First-principles data

formula & space group & case & method & volume [Å³/atom] & experiment \\
\hline
monoclinic SrHfPtAu2 & C2/c, no. 15 & - & r²SCAN & 22.5 & - \\
hexagonal SrRuO3 & P63/mmc, no. 194 & - & r²SCAN & 12.6 & SrRuO3 (Pnma): volume = 12.08 Å³/atom (diffraction) \\
hexagonal Ti3Mn3SnGe2 & P-62m, no. 189 & - & r²SCAN & 16.4 & - \\
hexagonal Ba5Zr2P3 & P-6m2, no. 187 & - & r²SCAN & 43.7 & - \\
orthorhombic CoMoTeO6 & P21212, no. 18 & - & r2SCAN+U+rVV10 & 12.8 & volume = 13.04 Å³/atom (298 K, diffraction) \\
monoclinic Ni2InSb3 & P21, no. 4 & - & r2SCAN+rVV10 & 20.5 & - \\
Ta2PtSn3 & P-3m1 & - & r²SCAN & 24.2 & - \\
monoclinic SnGeSe3 & C2/m, no. 12 & - & rev-vdW-DF2 & 27.9 & - \\
rhombohedral SrYO2 & R-3m, no. 166 & - & r²SCAN & 15.2 & - \\
monoclinic ScIr2O7 & P21/c, no. 14 & NM calculation & r2SCAN+rVV10 & 11.2 & - \\
trigonal Zn5O4 & P3m1, no. 156 & - & r²SCAN & 12.3 & - \\
triclinic HgWI6 & P-1, no. 2 & NM calculation & r2SCAN+rVV10 & 39.6 & - \\
monoclinic Cu4Ti3S6 & P21/m, no. 11 & - & r²SCAN & 16.1 & - \\
monoclinic Tl2MoO6 & C2/c, no. 15 & - & r²SCAN & 13.2 & - \\
orthorhombic Ta3N4 & Pnma, no. 62 & - & r²SCAN & 10.5 & - \\
MgCoC & P3 & - & r²SCAN & 13.7 & - \\